First-principles data

[r²SCAN] orthorhombic yttrium nickelate perovskite: net magnetic moment = 0.20 μB/atom
[r²SCAN] orthorhombic Tm6Pd2Al [#71]: mean ε2 of the transitions between bands from 800 to 2500 nm = 41.7, mean absorption of a small sphere in water from 700 to 1350 nm = 5.1 μm² per μm³, mean absorption of a small sphere in water from 400 to 700 nm = 20.2 μm² per μm³
[at 0 K, r2SCAN+rVV10] orthorhombic La4O4S3 [#38]: largest clamped Pockels coefficient r = 2.44 pm/V, largest clamped n³r = 40.9 pm/V, clamped n³r over the permittivity along the field in the best direction = 3.34 pm/V
[r²SCAN] (31-1)-oriented monoclinic CaY2Te4 surface [#12]: surface energy = 0.37 J/m2
[r2SCAN+rVV10] (001)-oriented tetragonal KAgSe surface [#129]: surface energy = 0.24 J/m2
[r2SCAN with the gap of HSE06, with independent particles] Ru2Si3 [Pbcn]: highest principal long-wave refractive index = 4.29, energy of the single oscillator that stands for its dispersion = 3.8 eV
[an optimally tuned hybrid (PBE-based)] hexagonal Ca2Mg2CuP3 [#194]: tuned share of exact exchange at short range = 21.5 %, spread of the Wannier function that it's tuned on = 3.35 Å²
[r²SCAN] KPrTe4 [P4/nbm] (remark: 4f moments left out): net magnetic moment = 0.00 μB/atom
[r²SCAN] orthorhombic MgZn2Se3 [#44], temperature: 300: lattice thermal conductivity along c at 300 K by the Boltzmann equation in r2SCAN = 13.02 W/(m K); vs experimental value: MgZn2Se3 (alloy, P63mc): thermal conductivity = 2.287 W/(m K) (295 K, photopyroelectric calorimetry)
[r2SCAN+rVV10] trigonal FeGa2Se4 [#164]: formation energy = -0.58 eV/atom
[r²SCAN] monoclinic bismuth chromite: bulk modulus = 142 GPa
[r²SCAN] tetragonal LuPt2Si2 [#139]: volume = 16.7 Å³/atom; vs experimental value: volume = 16.67 Å³/atom (diffraction)
[r²SCAN] Fe4Pd5 [I4/mmm]: width of the hyperbolic range of photon energy = 0.00 eV, chroma C* = 1, lightness L* = 83, redness a* = 0.00, yellowness b* = 1, least plasma energy over polarisations = 5.68 eV
[r2SCAN, of the electrons alone, at long wavelengths] orthorhombic La3GaO6 [#36]: birefringence = 0.023, refractive index = 2.008
[r²SCAN] Ca [Im-3m]: computed band gap = 0.00 eV; vs experimental value: Ca (phase not stated): band gap = 0 eV (metallic, no gap)
[r2SCAN's bands fitted to HSE06's (with spin-orbit coupling)] orthorhombic CaCd2S3 [#44]: band gap of the bands used, in HSE06 with spin-orbit coupling = 2.94 eV